Computed values

According to optB88-vdW, AlB2-type CrB2 in P6/mmm has a density of states within about 0.4 eV of the Fermi level of 0.708 states/eV per atom, a spin polarisation near the Fermi level of 42.39 % and a largest spin moment on one atom of 1.255 μB. Measurements on it find an ordered moment of 0.5 μB (hexagonal C32 (AlB2-type), single crystal, for Cr, neutron scattering).

According to HSEsol, TaRu₅Al₄ in #123 has a density of states within about 0.4 eV of the Fermi level of 0.378 states/eV per atom.

According to r²SCAN+rVV10, a neutral v_Pd center (site 4 of 4) in Ti₂VPd₉ in #123 (48-atom cell) has a density of states within about 0.4 eV of the Fermi level of 0.433 states/eV per atom, a spin polarisation near the Fermi level of 42.82 %, a net spin moment of the cell of 6.927 μB and a largest spin moment on one atom of 2.001 μB.

According to r²SCAN, YV₂Pd₉ in #123 has a lattice constant a of 3.944 Å and a lattice constant c of 11.89 Å.

At the HSE06 level, TiNiSb in #216 shows a density of states within about 0.4 eV of the Fermi level of 0.640 states/eV per atom.

At the PBEsol level, Fe₅Ir in #65 shows a bulk modulus of 207 GPa.

According to r²SCAN, Ti₅ZnAl₄ in #123 has a lattice constant a of 2.808 Å and a lattice constant c of 20.13 Å.

At the HSE06 level, the (1 1 0) facet of Y₅PtAu₄ in #123 (7.5 Å film) shows a density of states within about 0.2 eV of the Fermi level of 0.677 states/eV per atom.

According to optB88-vdW, Hg substituting for Al (3-fold site) in Sr5Al5Sn in P-6m2 (1 in 20) (remark: doubtful: it includes the strain energy of another functional's geometry) has a substitution energy of -0.1 eV.

According to PBEsol, a neutral V_Ti center in TiNiSi in #189 (27-atom cell) (remark: doubtful: the average over energy may be far from the value at the Fermi level itself, and can even change the other way) has a density of states within about 0.4 eV of the Fermi level of 0.700 states/eV per atom.

According to r²SCAN, the (0 0 1) facet of Hf₂NbC₃ in #139 (6.8 Å film) has a surface energy of 1.9 J/m².

According to r²SCAN+SOC, a neutral V_Ga center in In₂Ga₂PAs₃ in #5 (32-atom cell, from the pure elements) (remark: doubtful: it includes the strain energy of another functional's geometry) has a formation energy of 3.9 eV.

According to LDA, a 2D sheet of H₂CoO₂ in #164 (2 layers) has a net magnetic moment of 0.6 μB per atom.

At the r²SCAN level, a neutral N vacancy in Ta4Ga2N in Pbam (28-atom cell) shows a mean outward shift of the defect site's first shell of neighbours of -0.007 Å and a largest shift of a host atom of 0.078 Å.

At the r²SCAN+SOC level, TiAu₂ in #139 shows a density of states within about 0.4 eV of the Fermi level of 0.525 states/eV per atom, a largest spin moment on one atom of 0.429 μB and a largest orbital moment on one atom, in size of 0.053 μB.

At the HSE06 level, the (1 0 0) facet of In₃Al₂Sb₅ in #119 (6.8 Å film) shows a mean distance to the nearest neighbour of 2.750 Å, a distance between the film's outermost nuclei of 5.178 Å and a shortest distance between two atoms of 2.661 Å.

According to r²SCAN, the (1 1 0) facet of Ti₃VCo₄ in #123 (6.2 Å film) (remark: doubtful) has a surface energy of 2.4 J/m².

At the HSE06 level, an In_Ge center (site 6 of 8) in Ge₄Si₃ in #8 (1 in 24) (remark: doubtful: it includes the strain energy of another functional's geometry) shows a substitution energy of 1.2 eV.

At the HISS level, FeMnPtPd₂Ni₃ in #6 (remark: doubtful: the cell isn't fully relaxed) shows a density of states within about 0.4 eV of the Fermi level of 0.283 states/eV per atom, a spin polarisation near the Fermi level of -19.78 % and a largest spin moment on one atom of 4.447 μB.

According to r²SCAN, a 2D sheet of HfMoSn₂Se₈ in #12 (1 layer) (remark: not the ground state) has a density of states within about 0.2 eV of the Fermi level of 0.273 states/eV per atom, a spin polarisation near the Fermi level of 51.23 % and a largest spin moment on one atom of 1.684 μB.

According to r²SCAN, AuSn₄Sb in #15 (remark: doubtful: it includes the strain energy of another functional's geometry) has a formation energy of 0.1 eV per atom.

According to r²SCAN+SOC, Nb substituting for Pd in TiPdGe in P-62m (11.1% Nb) has a density of states within about 0.4 eV of the Fermi level of 0.559 states/eV per atom.

According to r²SCAN+D3(BJ), an In_Si center in SiSSe in #65 (1 in 8) has a lattice constant a of 7.670 Å, a lattice constant b of 10.99 Å, a lattice constant c of 3.554 Å, a mean distance from the doped site to its 4 nearest neighbours of 2.519 Å and a change in volume per atom of 0.946 %.

At the r²SCAN+rVV10 level, a Ge_Ga center (site 5 of 7) in Ga₇AlTe₄Se₄ in #156 (1 in 21) (remark: doubtful) shows a net spin moment of the cell of 0.498 μB and a largest spin moment on one atom of 0.065 μB.

At the r²SCAN+rVV10 level, a Nb_Pb center in pyrite-type PbO₂ (1 in 16) shows a substitution energy of -7.0 eV.

At the PBEsol level, Sc₂FeCo₃ in #194 shows a net magnetic moment of 0.7 μB per atom.

At the mBEEF level, Hf substituting for Ca in Ca2RhPt3Si4 in C222 (1 in 6) shows a density of states within about 0.4 eV of the Fermi level of 0.373 states/eV per atom.

According to r²SCAN, a neutral V_Pt center (next to 8 Pt and 4 Rh) in Rh₃Pt₅ in #5 (32-atom cell, Rh-rich) has a formation energy of 1.0 eV.

According to PBEsol, Zn₃Cd₅Te₈ in #1 has a mean electron effective mass of 0.12 electron masses.

According to r²SCAN, Mn₂Co₃Ni₃ in #99 has a density of states within about 0.4 eV of the Fermi level of 0.722 states/eV per atom, a spin polarisation near the Fermi level of -47.95 % and a largest spin moment on one atom of 3.611 μB.

According to HISS, a neutral Zn vacancy in La2ZnO2 in I4/mmm (25-atom cell) has a density of states within about 0.4 eV of the Fermi level of 0.376 states/eV per atom.

At the r²SCAN+SOC level, the (0 0 1) facet of RbAgS₃ in #15 (7.0 Å film) (remark: doubtful: it includes the strain energy of another functional's geometry) shows a surface energy of 0.1 J/m².